crystal  symmetry  system  functional  remark  result  expt.
Li5O5V  C2/m, #12  lattice parameters set to Li5NbO5 values  r2SCAN  -  calculated band gap 1.7 eV  -
PbSeTe2Zn2  P3m1, #156  -  HSE06  -  density of states N(E) averaged over approximately EF ± 0.2 eV 0.076 states/eV per atom  -
B2BaIrRh  F222, #22  -  HSEsol  -  calculated band gap 0.0 eV  -
BaCdGaMg2  I4mm, #107  -  PBEsol  -  atomic volume 27 A^3/atom  -
AlCuInLiTe4  I-4, #82  under uniaxial strain of +3% in the [110] direction  PBEsol  -  atomic volume 30 A^3/atom  -
AuBiOTe  P4/nmm, #129  -  r2SCAN  -  lowest zone-center optical phonon frequency (negative if imaginary) -58.79 cm-1  -
Ag2AsNi3  R-3m, #166  -  MACE-MPA-0 (machine-learned potential)  -  polycrystalline shear modulus in the Voigt-Reuss-Hill approximation 45.08 GPa; Young's modulus (Voigt–Reuss–Hill average) 120.2 GPa; elastic stiffness c11 166.3 GPa; elastic stiffness c12 88.36 GPa; elastic stiffness c13 87.71 GPa; elastic stiffness c33 231.2 GPa  -
Ag2Br5ClHf  Cm, #8  -  PET-OMAD-S+D3(BJ) (machine-learned potential)  -  polycrystalline shear modulus in the Voigt-Reuss-Hill approximation 8.02 GPa; Young's modulus (Voigt–Reuss–Hill average) 21.67 GPa; highest Γ-point phonon frequency of the simulation cell 282.0 cm-1; excess enthalpy over a mechanical mixture of P-31m Ag2HfCl6 and P-31m Ag2HfBr6 -0.957 meV atom⁻¹; isotropic Poisson ratio (VRH) 0.350  -
AuPt  Pm-3m, #221  -  AM05  without LO-TO splitting  highest phonon wavenumber at q = 0 (without LO–TO splitting) 161 cm-1  -
Al4CdO8Zn  R3m, #160  -  SevenNet-l3i5 (machine-learned potential)  -  polycrystalline shear modulus in the Voigt-Reuss-Hill approximation 64.88 GPa; Young's modulus (Voigt–Reuss–Hill average) 173.8 GPa; elastic stiffness c11 282.1 GPa; elastic stiffness c12 122.6 GPa; elastic stiffness c13 124.9 GPa; elastic stiffness c33 311.4 GPa  -
PtRuZnZr  F-43m, #216  -  MS-B86bl  -  atomic volume 16 A^3/atom  -
Ag2CdHfS2Te2  Fmm2, #42  -  PET-OMat-S (machine-learned potential)  -  bulk modulus B 43 GPa  -
AuCuSi2Y  I-4m2, #119  -  PBEsol  -  lowest zone-center optical phonon frequency (negative if imaginary) 94.24 cm-1; ρph(300 K) in the ab plane 11.83 μΩ-cm; phonon-induced electrical resistivity in the c direction at 300 K 13.54 μΩ-cm; electron-phonon coupling parameter 0.210; electron mean free path at 300 K 16.51 nm  -
NiAuPb2  P-3m1  -  HSE06  -  lowest zone-center optical phonon frequency (negative if imaginary) 77.39 cm-1  -
C15 Ir2Lu  -  -  WC  -  ΔHf -0.8 eV per atom  -
PdPt6Ti  P4/mmm, #123  under an applied pressure of 10 GPa  r2SCAN  -  density of states N(E) averaged over approximately EF ± 0.2 eV 0.825 states/eV per atom  -
BiS6Sb3  Cm, #8  -  HISS  -  calculated direct band gap 1.306 eV  -
AgAlZr2  P4/mmm, #123  -  PET-MAD-S 1.6 (machine-learned potential)  -  polycrystalline shear modulus in the Voigt-Reuss-Hill approximation 42.09 GPa; Young's modulus (Voigt–Reuss–Hill average) 111.0 GPa; elastic stiffness c11 134.8 GPa; elastic stiffness c12 77.81 GPa; elastic stiffness c13 88.17 GPa; elastic stiffness c33 146.7 GPa  -
BiRuV  F-43m, #216  -  WC  -  calculated direct band gap 0.915 eV  -
Ag2BaSe2  I41/amd, #141  -  Hartree-Fock  without LO-TO splitting  highest phonon wavenumber at q = 0 (without LO–TO splitting) 211 cm-1  -
CoRhTa10  I4/mmm, #139  -  HSE06  -  ΔHf -0.1 eV per atom  -
zircon-type LuO4V  I41/amd, #141  -  TASK  -  calculated band gap 3.8 eV  band gap 3.76 eV (optical absorption)
HfIn3Nb2Ti6  Cmmm, #65  (001) in-plane biaxial strain of -2.4%  PBEsol  -  lowest zone-center optical phonon frequency (negative if imaginary) 45.42 cm-1  -
CdTi  P-6m2, #187  -  optB88-vdW  -  density of states N(E) averaged over approximately EF ± 0.2 eV 0.801 states/eV per atom  -
Sr2MgPbTe4  P2/m  -  PBEsol  without LO-TO splitting  highest phonon wavenumber at q = 0 (without LO–TO splitting) 178 cm-1  -
Ti2NbIr9  P-3m1  -  LDA  -  atomic volume 14 A^3/atom  -
NNbO2Sr  P4mm, #99  applied [100]–[001] shear of +4.5%  PBEsol  -  energy relative to the unstrained structure 6.003 meV atom⁻¹; shearing stress 3.155 GPa  -
HfO3Sn  R3m, #160  -  LDA  -  atomic volume 14 A^3/atom  -
AlCuZn2  Pmm2, #25  -  optB88-vdW  -  density of states N(E) averaged over approximately EF ± 0.2 eV 0.270 states/eV per atom; mean Fermi velocity ⟨vF⟩ 8.927 10⁵ m/s  -
hexagonal FeGe  P6/mmm, #191  -  HISS  -  atomic volume 16 A^3/atom  FeGe (P213): volume 12.89 Å³/atom (diffraction)
cristobalite-type GeO2  P41212, #92  under uniaxial strain of +2.25% in the [100] direction  HSE06  -  calculated band gap 5.5 eV  unstrained GeO2 (rutile, P42/mnm): band gap 4.6 eV
Mg2O10TiZr3  Cm, #8  -  HSE06  -  highest Γ-point phonon frequency of the simulation cell 750.8 cm-1; excess enthalpy over a mechanical mixture of Cmcm MgTi2O5 and Cmcm MgZr2O5 14.00 meV atom⁻¹  -